{"formula": "AuAg6", "sg": "R-3m", "case": "at 7.5 GPa", "xc": "r²SCAN", "a-axis lattice constant [angstrom]": 4.535, "c-axis length [angstrom]": 19.41, "ρ [g cm⁻³]": 12.16, "mean nearest-neighbor separation [angstrom]": 2.765, "minimum first-shell distance around Ag [angstrom]": 2.764, "distance from Ag to its farthest first-shell neighbor [angstrom]": 2.788}
{"formula": "LuPt2Al", "sg": "Fm-3m", "xc": "BEEF-vdW", "volume [Å³ per atom]": 17.8}
{"formula": "MnFe4Ni3", "sg": "C2", "xc": "GGA-PBEsol", "remark": "doubtful", "near-Fermi-level density of states (DOS, window half-width ≈ 0.2 eV) [states/eV per atom]": 1.003, "spin polarization P close to the Fermi level [%]": -29.95, "largest atomic spin magnetic moment [Bohr magnetons]": 2.540}
{"formula": "cesium thallium copper iodide CsTlCu2I4", "sg": "No. 23", "xc": "r²SCAN", "average electron effective mass [m_e]": 1.60}
{"formula": "AgNCO", "sg": "No. 11", "xc": "HSE06+D3(BJ)", "theoretical band gap [eV]": 4.45}
{"formula": "Ge3Si7", "sg": "No. 8", "expt.": "Ge3Si7 (alloy, Fd-3m): highest zone-centre phonon 499 cm⁻¹ (film, Raman)", "xc": "PET-OMat-S (machine-learned potential)", "remark": "without LO-TO splitting", "highest-frequency Γ mode without LO–TO splitting [cm^-1]": 482}
{"formula": "Au2AgSn4", "sg": "R-3m", "case": "at 1.5 GPa", "xc": "r²SCAN", "a-axis lattice constant [angstrom]": 4.521, "c-axis length [angstrom]": 27.98, "ρ [g cm⁻³]": 9.824, "mean nearest-neighbor separation [angstrom]": 2.809, "minimum first-shell distance around Ag [angstrom]": 2.775, "distance from Ag to its farthest first-shell neighbor [angstrom]": 2.930}
{"formula": "gold tin telluride AuSn2Te3", "sg": "No. 71", "xc": "GGA-PBEsol", "near-Fermi-level density of states (DOS, window half-width ≈ 0.2 eV) [states/eV per atom]": 0.398}